Simulation summary

monoclinic Ba2 Ca1 In2 Sb4 (C2/m), (010) surface, 5.1 Å film by PBEsol (remark: doubtful) -> near-Fermi-level density of states (DOS, window half-width ≈ 0.2 eV) 0.373 states/eV per atom
B-type Sc2O3, Au atom occupying a Sc lattice site (site 2 of 3), 1 in 12 by MN15 -> calculated largest gap near EF 6.003 eV, calculated E_LUMO − E_HOMO 6.003 eV [measured: undoped Sc2O3 (bixbyite, Ia-3): band gap 6.3 eV]
SrNiTeO6 (P312), (11-20) surface, 5.0 Å film by SCAN+rVV10 -> EA 5.63 eV
Zr5Sb3S (P-31m), neutral Sb vacancy, 54-atom cell, from the pure elements by OFR2 (remark: doubtful: it includes the strain energy of another functional's geometry) -> defect formation energy 3.30 eV
BaPd2Sn2 (P4/nmm), (100) surface, 7.1 Å film by HSE06 -> near-Fermi-level density of states (DOS, window half-width ≈ 0.2 eV) 0.596 states/eV per atom
trigonal Al1 As2 Ga2 N1 (P3m1), C atom occupying a N lattice site (next to 1 Al), 25% C by r2SCAN -> near-Fermi-level density of states (DOS, window half-width ≈ 0.4 eV) 0.158 states/eV per atom
tetragonal K2 Na2 Se1 Te1 (P4mm) by PBEsol -> c44 10.43 GPa, Hill-averaged Poisson ratio 0.267, aggregate compressional wave velocity VP 3.439 km/s, aggregate shear-wave velocity VS 1.939 km/s, elastic-constant Debye temperature TD 204.2 K
monoclinic Ir2 Y5 (C2/c), (001) surface, 7.1 Å film by HSE06 -> calculated band gap Eg 0.00 eV
tetragonal Al1 Co1 Ir1 Pt1 (P4mm), (110) surface, 7.8 Å film by HISS -> near-Fermi-level density of states (DOS, window half-width ≈ 0.2 eV) 0.304 states/eV per atom, spin polarization near the Fermi level -24.59 %, maximum spin magnetic moment on a single atom 2.461 μ_B
tetragonal Ag1 Ti2 (I4/mmm), (100) surface, 4.4 Å film by HSEsol (remark: doubtful: it includes the strain energy of another functional's geometry) -> surface energy per unit area 2.18 J/m^2
tetragonal Co1 P1 Rh1 (P4/nmm), (100) surface, 14.0 Å film by HSE06 (remark: doubtful: it includes the strain energy of another functional's geometry) -> surface energy per unit area 2.23 J/m^2
rhombohedral Ag1 Co1 Cu2 (R3m), (11-20) surface, 6.5 Å film by PBEsol -> net spin moment 0.44 μB/atom
cubic B4 Nb1 Ta3 (Pm-3m) by PBEsol -> enthalpy of formation -0.66 eV atom⁻¹
orthorhombic Bi1 Li9 Sb2 (Immm) by PBEsol -> enthalpy of formation -0.62 eV atom⁻¹
trigonal Br2 Sn1 (P-3m1), sheet, 1 layer by HSE06 -> calculated band gap Eg 3.03 eV [measured: bulk Br2 Sn1 (Pnma): band gap 3.4 eV (powder, 300 K, diffuse reflectance)]
cubic Ga1 In3 Sb4 (Pm-3m) by r2SCAN -> enthalpy of formation 0.01 eV atom⁻¹